Simulation summary

NbAg4 in C2/m, no. 12; HSE; density of states within about 0.4 eV of the Fermi level: 0.600 states/eV per atom
Ti2Co3NiAl10 in Amm2, -0.8% uniaxial strain along [010]; r²SCAN; density of states within about 0.4 eV of the Fermi level: 0.408 states/eV per atom; energy relative to the unstrained cell: 0.705 meV/atom; uniaxial stress, positive in tension: -2.193 GPa
BaSrMn4O8 in P-31m; LDA; density of states within about 0.4 eV of the Fermi level: 0.462 states/eV per atom; spin polarisation near the Fermi level: 68.46 %; largest spin moment on one atom: 3.517 μB
ReWZr2S8 in P3m1, no. 156; LDA; density of states within about 0.4 eV of the Fermi level: 0.341 states/eV per atom
Ti3Ru2Ir in I4/mmm, no. 139; TPSS; density of states within about 0.4 eV of the Fermi level: 0.905 states/eV per atom
WMnFeGa in P4222, no. 93; N12; density of states within about 0.4 eV of the Fermi level: 0.571 states/eV per atom; energy relative to the F-43m order: 77.01 meV/atom
MgMoN2 in P3m1, no. 156, P3m1 ordered phase, 25% dissimilar pairs; LDA; density of states within about 0.4 eV of the Fermi level: 0.304 states/eV per atom
MgTiRh4Zn2 in P4/mmm, no. 123, P4/mmm ordered phase, 33% dissimilar pairs; HSE; density of states within about 0.4 eV of the Fermi level: 0.272 states/eV per atom
L12 PuPd3; LDA (remark: not the ground state); density of states within about 0.4 eV of the Fermi level: 2.162 states/eV per atom; largest spin moment on one atom: 4.672 μB [observed: ordered moment = 0.8 μB (for Pu)]
ZrTaSn2S8 in P2/m, no. 10, under biaxial strain of +2.4% in the (100) plane, other dimensions fixed; HSE06+D3(BJ); density of states within about 0.4 eV of the Fermi level: 0.133 states/eV per atom
V10MnCuSi4 in I-42m, no. 121, pressurized to 20 GPa; r²SCAN; density of states within about 0.4 eV of the Fermi level: 0.635 states/eV per atom
Ag5BiO5 in C2/m, no. 12; r²SCAN; density of states within about 0.4 eV of the Fermi level: 0.323 states/eV per atom
PtTe2O6F2 in P-3, no. 147; LAK; density of states within about 0.4 eV of the Fermi level: 0.417 states/eV per atom
D88 Mn5Ge3; r²SCAN; density of states within about 0.4 eV of the Fermi level: 0.411 states/eV per atom; spin polarisation near the Fermi level: -22.04 %; largest spin moment on one atom: 3.377 μB [observed: ordered moment = 3.32 μB (for Mn, roughly, the larger of two Mn sites, at 5 K, by neutron diffraction, on a powder)]
ordered GeSe0.5S1.5 in Pmc21, no. 26; LDA; density of states within about 0.4 eV of the Fermi level: 0.115 states/eV per atom
TaS2 in Fmm2, no. 42, input cell in Fmm2, No. 42; LDA+SOC; density of states within about 0.4 eV of the Fermi level: 0.616 states/eV per atom
MoN in Pnma; MS0; density of states within about 0.4 eV of the Fermi level: 0.383 states/eV per atom
Pd6AlSb in Amm2, no. 38; N12; density of states within about 0.4 eV of the Fermi level: 0.469 states/eV per atom
Nb4CoPtAl6 in P-3m1, no. 164, biaxially strained by -1.6% in the (0001) plane; GGA-PBEsol; density of states within about 0.4 eV of the Fermi level: 0.573 states/eV per atom; energy relative to the unstrained cell: 8.203 meV/atom; mean in-plane stress, positive in tension: -5.363 GPa
Zr4In2AlGa in Cmmm, no. 65, under biaxial strain of +2% in the (001) plane, other dimensions fixed; r²SCAN-L; density of states within about 0.4 eV of the Fermi level: 0.677 states/eV per atom
ZrMo3S8 in Imm2, no. 44, biaxially strained by +2% in the (010) plane; r²SCAN+rVV10 (remark: doubtful: the average over energy may be far from the value at the Fermi level itself, and can even change the other way); density of states within about 0.4 eV of the Fermi level: 0.286 states/eV per atom
HfRuSi in Pnma, no. 62; r²SCAN; density of states within about 0.4 eV of the Fermi level: 0.355 states/eV per atom
Mg4Hg2STe5 in P3m1, no. 156; HSE03+SOC; density of states within about 0.4 eV of the Fermi level: 0.213 states/eV per atom
PbSn4HgSe6 in P2/m; HSE; density of states within about 0.4 eV of the Fermi level: 0.142 states/eV per atom